Calculated properties

Mn-Pd-Pt compound MnPdPt (P4/mmm) by DFT-r2SCAN -> cell volume per atom 14.8 Å3/atom
Ca-Ni-Ga compound Ca3Ni5Ga (P-1), non-spin-polarized by DFT-r2SCAN -> cell volume per atom 15.7 Å3/atom
yttrium osmium boride Y3Os8B6 (Fmmm) by DFT-PBE -> cell volume per atom 13.7 Å3/atom
CuCl2·2H2O (C2/m) by r2SCAN+rVV10 -> cell volume per atom 11.9 Å3/atom; vs lab value: CuH4Cl2O2 (Pmna): volume 12.48 Å³/atom (diffraction)